crystal, space group, case, theory, remark, result, expt.
NiZnAs, F4̄3m, "In_Zn, 1 in 8", HSE06 hybrid DFT, -, "near-Fermi-level density of states (DOS, window half-width ≈ 0.4 eV) 0.322 states/eV per atom", -
Rb₂PdH₄, P4₂/mnm, -, SevenNet-l3i5 (machine-learned potential), -, isotropic shear modulus μ (Hill approximation) 5.88 GPa; E_VRH 15.66 GPa; elastic constant C11 24.28 GPa; elastic constant C12 14.33 GPa; elastic constant C13 9.94 GPa; elastic constant C33 23.65 GPa, -
MgMn₂F₆, R3̄, -, DFT (PBEsol), -, E_form -2.59 eV per atom, -
La₈Bi₃Te₄Se, R3̄m, "V_La[0] (next to 3 Bi and 3 Te), 32-atom cell", r2SCAN meta-GGA, -, average outward displacement of the defect's nearest neighbors -0.058 Å; largest displacement of a host atom 0.090 Å, -
Pt₄Pd₃, Immm, -, r2SCAN meta-GGA, -, "near-Fermi-level density of states (DOS, window half-width ≈ 0.2 eV) 1.836 states/eV per atom", -
NaLi₄NBr₂, R3̄m, "V_Li[0] (6-fold site), 32-atom cell", DFT (PBEsol), -, total magnetic moment per cell 1 Bohr magnetons; maximum spin magnetic moment on a single atom 0.337 Bohr magnetons, -
Sc5Te8, C2/m, -, LAK, -, "near-Fermi-level density of states (DOS, window half-width ≈ 0.4 eV) 0.283 states/eV per atom", -
Sr₃RuC₄(010) surface, C2/m, 7.5 Å film, r2SCAN meta-GGA, -, mean nearest-neighbor separation 1.865 Å; z_max − z_min of the slab's atomic positions 6.666 Å; minimum interatomic distance 1.279 Å, -
stibnite antimony trisulfide, -, -, DFT-LDA, doubtful: it includes the strain energy of another functional's geometry, E_form -0.37 eV per atom, formation enthalpy = -36 kcal/mol (298 K)
K₂Li₂SSe, P4mm, "As_S, 1 in 4", r2SCAN meta-GGA, -, total magnetic moment per cell 1 Bohr magnetons; maximum spin magnetic moment on a single atom 0.463 Bohr magnetons, -
Sc₂Zn(100) surface, I4/mmm, 4.9 Å film, DFT (PBEsol), -, "near-Fermi-level density of states (DOS, window half-width ≈ 0.2 eV) 1.489 states/eV per atom", -
Ba₂Pt₂Al(112̄0) surface, R3̄m, 6.5 Å film, HISS, doubtful, "near-Fermi-level density of states (DOS, window half-width ≈ 0.2 eV) 0.546 states/eV per atom", -
CaTl3, Pm-3m, "(311) surface, 4.3 Å film", r2SCAN meta-GGA, -, surface energy per unit area 0.57 J/m2, -
SrRh₂SiGe, I4mm, "Pb_Ge, 1 in 5", r2SCAN meta-GGA, -, lattice constant a 4.173 Å; c lattice constant 10.95 Å; mean distance between the dopant and its 4 nearest neighbours 2.682 Å; relative variation of the volume per atom 3.012 %, -
Ba2SrHf2O7, I4/mmm, "La substituting for Ba, 1 in 4", MACE-MPA-0 (machine-learned potential), -, ΔE_sub -0.41 eV, -
cubic cesium silver iron chloride, -, -, r2SCAN+rVV10, not the ground state; doubtful, hole effective mass (harmonic mean over directions) 0.738 m₀, -
beta-aluminum titanate, Cmcm, "Ru_Ti, 25% Ru", r2SCAN0, -, calculated widest band gap in the vicinity of the Fermi level 3.279 eV; calculated energy gap between occupied and unoccupied states 3.279 eV; total magnetic moment per cell 2 Bohr magnetons; maximum spin magnetic moment on a single atom 1.312 Bohr magnetons, -
PdPbF₆(112̄0) surface, R3̄m, 7.3 Å film, HSE12s, -, calculated smallest direct gap 4.306 eV, -
Hf4Ti2CN5, P1, "neutral C-on-N antisite (site 3 of 5), 24-atom cell, from the pure elements", DFT (PBEsol), -, E_form 1.57 eV, -
Ag2GeS3, Cm, "C substituting for S (next to 2 Ag and 2 Ge), 1 in 18", DD-RSH-CAM, -, calculated widest band gap in the vicinity of the Fermi level 1.161 eV, undoped Ag2GeS3 (Cmc21): band gap = 1.98 eV (optical absorption edge)
SbGaO₃, Cm, -, HSE06 hybrid DFT, -, hole effective mass (harmonic mean over directions) 1.395 m₀, -
Hf2Zr2S5Te3, Pm, "sheet, 3 layers", SCAN+rVV10, -, "near-Fermi-level density of states (DOS, window half-width ≈ 0.2 eV) 0.098 states/eV per atom", -
BaGeAs, -, "thin film exposing the (112̄0) face, about 9 Å thick, with P for the outermost As", DFT (PBEsol), -, mean nearest-neighbor separation 2.711 Å; thickness excluding van der Waals radii 6.819 Å; minimum distance d_min from a substitution site to any atom in the rest of the slab 2.371 Å, -
MgLaAgSi₂, I4̄m2, "Ag_La[0], 25-atom cell", DFT (PBEsol), -, "near-Fermi-level density of states (DOS, window half-width ≈ 0.4 eV) 0.335 states/eV per atom", -